Computed values

In the lab, bulk NiPtSi (P-62m) shows a band gap of 0 eV (metallic, no gap). Calculations on the NiPtSi (100) surface [#119] (thickness t = 3.9 Å) with PBE yield a computed band gap E_g of 0.0 eV. Calculations on a neutral Rh vacancy (V_Rh) in Al₄NiRhRu₂ [#25] (cell size N_atoms = 32) with r2SCAN yield a mean outward relaxation of the nearest neighbours around the defect of -0.023 Å and a largest displacement of a host atom of 0.071 Å. With PBE, we obtain for a neutral Zn vacancy in C15 MgZn2 [Fd-3m] (24-atom cell, Mg-rich) (remark: doubtful) an energy of formation of 0.3 eV. With PBE, we obtain for the Si₂CGe (112̄0) surface [#160] (thickness t = 5.2 Å) a surface energy σ of 0.6 J/m². With vdW-DF2, we obtain for TaZrCN [#160] a density of states N(E) averaged over approximately E_F ± 0.4 eV of 0.308 states/eV per atom. Calculations on LiCaMg3B3N6 [R-3m] with PET-OMat-S (machine-learned potential) (remark: doubtful: the cell and its end members may not have kept one structure) yield a mixing energy relative to LiCa₄B₃N₆ and LiMg₄B₃N₆ in the Im3̄m structure of -17.90 meV per atom. With HSE06@PBE, we obtain for Al₂In₃As₄Sb [#1] a computed band gap E_g of 1.0 eV. Calculations on Bi replacing Nb (Bi_Nb) (site 1 of 2) in NbTaN₂ [#187] (1 out of 12) with LDA yield a maximum site-projected spin moment of 0.000 μB.